Simulation summary

Calculations on MgYAgAu intermetallic (space group I4/mmm, no. 139) with r2SCAN yield an average volume per atom of 20.6 A^3/atom. With PET-OMat-S (machine-learned potential), we obtain for LaTi5Al4 intermetallic (space group P4/mmm, no. 123) an average volume per atom of 18.1 A^3/atom. Calculations on Ca4BiTe2Br (space group I4/mmm, no. 139) with PBEsol yield an average volume per atom of 31.0 A^3/atom. Calculations on the mercury telluride HgTe (space group F-43m, no. 216) (-1.5% biaxial strain in the (001) plane) with HSE06 yield an average volume per atom of 35.0 A^3/atom. Measurements on unstrained HgTe (F-43m) find a volume of 33.50 Å³/atom (diffraction). Calculations on ScAgZnSn (space group Pmmm) with LAK yield an average volume per atom of 20.4 A^3/atom. With BEEF-vdW, we obtain for the magnesium zinc oxide MgZn2O3 (space group P3m1, no. 156) an average volume per atom of 12.5 A^3/atom. With PBEsol, we obtain for Mg4ZnS2Te2Se (space group Cm, no. 8) an average volume per atom of 26.3 A^3/atom. With r2SCAN, we obtain for B5N4P (space group I-4, no. 82) an average volume per atom of 7.0 A^3/atom.